Simulation summary

Formula & Space group & Theory & Cell volume per atom [Å³/atom] & experimental value \\
\hline
Li$_4$Ba$_2$PbO$_6$ & P2$_1$/m, no. 11 & r2SCAN & 13.8 & - \\
Mn$_2$TiSi & Fm-3m, no. 225 & PBE & 12.1 & - \\
NiGa & P213 & PBE & 12.7 & NiGa (Pm-3m): volume = 12.09 Å³/atom (diffraction) \\
Cu$_2$Al$_3$AsSe$_4$ & I-4m2, no. 119 & r2SCAN & 21.8 & - \\
scheelite ThGeO$_4$ & - & r2SCAN+rVV10 & 12.7 & ThGeO4 (I41/amd): volume = 14.24 Å³/atom (diffraction) \\
Na$_2$Si$_2$O$_5$ & Ccc2, no. 37 & PBEsol & 13.8 & Na2Si2O5 (P21/c): volume = 13.09 Å³/atom (diffraction) \\
MnHfN$_2$ & P3m1, no. 156 & r2SCAN+rVV10 & 12.2 & - \\
Co$_2$Mn$_2$TeSe$_3$ & P-3m1, no. 164 & r2SCAN+rVV10 & 18.4 & - \\
LaMg$_3$Sb$_3$ & R3m, no. 160 & r2SCAN+rVV10 & 30.7 & - \\
LiMg$_3$Mn$_2$Te$_6$ & P1, no. 1 & r2SCAN & 33.7 & - \\
Ni(NH$_3$)$_2$I$_2$ & Imm2, no. 44 & r2SCAN+rVV10 & 15.8 & - \\
dittmarite-type KNiPO$_4$·H$_2$O & - & r2SCAN+rVV10 & 10.5 & - \\
Tl3GaCl5 & P321 & PBE & 32.9 & - \\
FeAsSe & Pmn21 & r2SCAN & 16.2 & - \\
MnBe$_2$P$_2$ & Ibam, no. 72 & r2SCAN+rVV10 & 15.3 & - \\
EuIr$_4$Al & Cmmm, no. 65 & r2SCAN & 17.3 & - \\
CsLaCe$_2$Br$_{10}$ & I4/mmm, no. 139 & r2SCAN+U & 33.1 & - \\
K$_2$SnGeF$_6$ & R3, no. 146 & rev-vdW-DF2 & 19.2 & - \\
YbH$_2$ & Pnma, no. 62 & PBE & 11.2 & volume = 11.78 Å³/atom (diffraction) \\
Cs$_2$RbI$_3$ & P-3m1, no. 164 & HSEsol & 44.8 & - \\
LiCrMo2O8 & P2 & r2SCAN+U & 10.5 & - \\
C$_3$HS$_2$Cl$_3$ & P-1, no. 2 & r2SCAN+D4 & 19.1 & - \\
L12 NaPb$_3$ & - & r2SCAN & 29.3 & volume = 28.93 Å³/atom (diffraction) \\
Li$_2$MnF$_5$ & C2/c, no. 15 & r2SCAN+U & 10.5 & volume = 10.62 Å³/atom (diffraction) \\
Hf$_3$Ti$_2$Pt$_3$C & Cmcm, no. 63 & r2SCAN & 16.6 & - \\
GdPdAs & R3m, no. 160 & r2SCAN & 20.9 & - \\
CuInF$_6$ & R-3, no. 148 & r2SCAN & 12.5 & - \\
LuVGe & I4/mmm & PBE & 18.7 & - \\
Cs$_2$BiGaBr$_6$ & Fm-3m, no. 225 & r2SCAN & 38.5 & - \\
YCuZnP$_2$ & P3m1, no. 156 & r2SCAN & 17.7 & - \\
Y$_2$Te$_3$ & Fddd, no. 70 & r2SCAN & 35.4 & - \\
La$_3$VAs$_5$ & P6$_3$/mcm, no. 193 & PBE & 23.1 & - \\